Formula & Space group & experimental value & Functional & Volume [Å³/atom] \\
\hline
CaCl2 & Fm-3m & CaCl2 (Pnnm): volume 28.09 Å³/atom (diffraction) & GGA-PBEsol & 24.2 \\
SnGe$_{7}$Si$_{4}$ & Cm & - & GGA-PBE & 23.6 \\
Cs2NaYCl6 & Fm-3m & volume 30.97 Å³/atom (diffraction) & GGA-PBEsol & 30.3 \\
InGa5PAs5 & Cm & - & MACE-MPA-0+D3(BJ) (machine-learned potential) & 23.4 \\